Simulation summary

compound & symmetry & system & experiment & method & remark & volume [Å³/atom] \\
\hline
LaAu4Ga3 & P4/mmm & - & - & TM & doubtful: the cell isn't fully relaxed & 19.6 \\
Zr-Ru-In compound Zr₅Ru₄In & P4/mmm, tetragonal & +1.2% strain applied along the [100] axis & - & HSE06 hybrid DFT & - & 18.2 \\
W-Co compound WCo₃ & P4/mmm, tetragonal & - & WCo3 (P63/mmc): volume = 11.69 Å³/atom (diffraction) & DFT (PBEsol) & - & 11.7 \\
Lu2SbBi & R-3m & - & - & DFT (PBEsol) & - & 27.9 \\
niobium hemicarbide & P-3m1, trigonal & - & - & AM05 & - & 13.8 \\
chalcopyrite ZnGeP2 & I-42d & -0.5% biaxial strain in the (110) plane & unstrained ZnGeP2 (I-42d): volume = 20.05 Å³/atom (diffraction) & PET-OMat-S (machine-learned potential) & - & 20.3 \\
Ta5WMo4 & P4/mmm & - & - & HISS & - & 16.5 \\
iron titanium telluride FeTi₂Te₄ & C2/m, monoclinic & - & - & DFT (PBEsol) & - & 21.1 \\
Ir3Rh3Pt2Al8 & Fmm2 & Fmm2 order with 57% unlike pairs & - & r2SCAN meta-GGA & - & 13.6 \\
ordered Sn₁.₅Si₁.₅C₄ & R3m, rhombohedral & - & - & PET-MAD-S 1.6 (machine-learned potential) & - & 12.2 \\
ordered AlP₀.₆₂₅As₀.₃₇₅ & Amm2, orthorhombic & - & - & DFT (PBEsol) & - & 21.3 \\
indium zirconium chloride In₂ZrCl₆ & P-31m, trigonal & P = 6 GPa & - & DFT-LDA & - & 23.1 \\
elemental silicon & C2/m, monoclinic & (010)-plane biaxial strain: +1.2% & unstrained Si (Fd-3m): volume = 20.02 Å³/atom (diffraction) & GFN1-xTB (tight binding) & - & 23.3 \\
BaPbTi2O6 & Amm2 & - & - & DFT (PBEsol) & - & 12.5 \\
Ti-Ni-Ga compound TiNi₆Ga & P4/mmm, tetragonal & - & - & r2SCAN meta-GGA & - & 11.2 \\
C3H20Cl2N2O5Pt & P-1 & at 0.5 GPa & C3H20Cl2N2O5Pt (P-1) at ambient pressure: volume = 9.32 Å³/atom (150 K, diffraction) & r2SCAN+rVV10 & - & 8.5 \\
C₇H₈S & P2₁, monoclinic & (010)-plane biaxial strain: +3.6% & - & rVV10 & - & 10.4 \\
hafnium cobalt germanide Hf₂CoGe₂ & C2/m, monoclinic & P = 15 GPa & - & r2SCAN meta-GGA & - & 15.0 \\
nickel tin antimonide Ni₂SnSb & P-6m2, hexagonal & (11-20)-plane biaxial strain: +1.5% & - & MS1 & - & 16.9 \\
Sc2CuAgTe4 & Ima2 & - & - & HSE06 hybrid DFT & - & 26.0 \\
Cs-Tl-Bi compound Cs₄TlBi₃ & Pmm2, orthorhombic & - & - & r2SCAN meta-GGA & - & 52.1 \\
InSbS₃ & Cmc2₁, orthorhombic & - & - & r2SCAN+D3(BJ) & - & 23.7 \\
Co2Si & P63/mmc & - & Co2Si (Pnma): volume = 10.89 Å³/atom (diffraction) & DFT (PBEsol) & - & 10.3 \\
scandium indium gallium nitride Sc₂In₂GaN₅ & R3m, rhombohedral & P = 10 GPa & - & DFT (PBEsol) & - & 10.9 \\
Sr2BiI & P4/mmm & - & - & WC & - & 37.5 \\
cobalt disilicide & C2/m, monoclinic & - & CoSi2 (Fm-3m): volume = 12.87 Å³/atom (diffraction) & PET-OMat-S (machine-learned potential) & - & 12.7 \\
Ir-Pt compound IrPt₅ & C2/m, monoclinic & P = 8 GPa & - & DFT (PBEsol) & - & 14.5 \\
C₁₀H₆O₆ & C2/c, monoclinic & - & volume = 10.47 Å³/atom (296 K, diffraction) & SevenNet-l3i5+D3(BJ) (machine-learned potential) & - & 9.9 \\
C₁₄H₁₆N₂O₆ & P-1, triclinic & P = 8 GPa & C14H16N2O6 (P-1) at ambient pressure: volume = 9.51 Å³/atom (298 K, diffraction) & PET-MAD-S 1.6+D3(BJ) (machine-learned potential) & - & 6.7 \\
titanium indium nitride Ti₂InN & R3m, rhombohedral & - & - & SG4 & - & 14.0 \\
PtNiGe2 & Pm & - & - & DFT (PBEsol) & - & 14.7 \\
ZrSi₃S₈ & C2/m, monoclinic & - & - & r2SCAN+D3(BJ) & - & 19.4 \\